Calculated properties

Task: estimate the r2SCAN result for Ag₆O₉As₂ (I4/mmm).
Answer: energy of formation -0.6 eV/atom

Task: estimate the PBE result for Ag5PS4Cl2 (Amm2).
Answer: volume 22 Å³/atom
In experiments on Ag5PS4Cl2 (Amm2), the volume is 21.53 Å³/atom (diffraction).